DFT results

Crystal & Symmetry & System & Theory & Remark & Calculated E_g^dir [eV] & observed \\
\hline
rubidium chloride & Fm-3m, No. 225 & lattice fixed to that of KCl & HSE06 & - & 6.958 & unstrained RbCl (rocksalt, Fm-3m): band gap = 8.2 eV (80 K, direct, Γ15(3/2)-Γ1 interband threshold, optical absorption) \\
ScGa2AlS6 (scandium gallium aluminum sulfide) & R3, No. 146 & - & r²SCAN & - & 1.561 & - \\
Ba2Si & Fm-3m & +1.5% biaxial strain in the (001) plane & rSCAN & doubtful: the gap is so narrow that the bands may be crossed or inverted & 0.093 & - \\
MoSe2Te2W & P3m1, No. 156 & [11-20], [0001] shear strain component = +6.75% & GGA-PBE & - & 1.191 & - \\
wurtzite aluminum nitride & - & - & GGA-PBE & - & 4.059 & band gap = 6.2 eV (wurtzite, 298 K) \\
In3GaSe3S & - & sheet, -0.75% biaxial strain in its plane & HSE06@PBE & - & 2.673 & - \\
SSe5Zr3 & - & freestanding sheet & HSE03 & - & 1.820 & - \\
MgCdSn2O4 (magnesium cadmium tin oxide) & Pm, No. 6 & - & r²SCAN+D3(BJ) & - & 1.359 & - \\
cesium hexafluoroarsenate & R-3, No. 148 & - & GGA-PBE & - & 5.010 & - \\
Br4NaSb & - & freestanding sheet & PW91 & - & 2.224 & - \\
Y2HfGeO7 & Cm & - & GGA-PBEsol & - & 4.367 & - \\
HgZnSe2 (mercury zinc selenide) & C2/m, No. 12 & lattice fixed to that of HgZnTe2 & HSE06 & - & 0.557 & - \\
Na3NbSe4 (sodium niobium selenide) & I-43m, No. 217 & - & HSE06@PBE & - & 2.268 & - \\
6H-ZnSe & P63mc & +3% uniaxial strain along [1-100] & HSE06+D3(BJ) & - & 2.402 & ZnSe (F-43m): band gap = 2.7 eV (p-type) \\
MgLaLuO4 (magnesium lanthanum lutetium oxide) & I4mm, No. 107 & - & GGA-PBEsol & - & 2.939 & - \\
strontiofluorite (strontium fluoride) & - & - & GW (G0W0 from PBE) & - & 10.34 & - \\
Br5ClRb6 & C2/m, No. 12 & - & HSE06@PBE & - & 5.297 & - \\
Al3As2P & I-4m2, No. 119 & +2.4% axial strain in the [001] direction & WC & - & 1.829 & - \\
cubic lead zirconate & Pm-3m, No. 221 & - & r²SCAN & - & 2.884 & - \\
Na5AuO2S & P4/mmm & -2.4% biaxial strain in the (001) plane & LDA & - & 2.168 & - \\
MgZnO2 (magnesium zinc oxide) & R3m, No. 160 & under biaxial strain of +1.6% in the (0001) plane, other dimensions fixed & GLLB-SC & - & 3.683 & MgZnO2 (alloy, P63mc): band gap = 4.5 eV (film) \\
In3Al2As5 (indium aluminum arsenide) & Imm2, No. 44 & lattice fixed to that of In3Al2P5 & GGA-PBEsol & - & 1.014 & - \\
CsLiCrO4 & F-43m & -3% biaxial strain in the (111) plane & HSEsol & - & 4.115 & - \\
moschelite (mercurous iodide) & - & uniaxial strain ∥ [100]: +1.5%, transverse dimensions constant & HSE06@PBE & - & 2.637 & - \\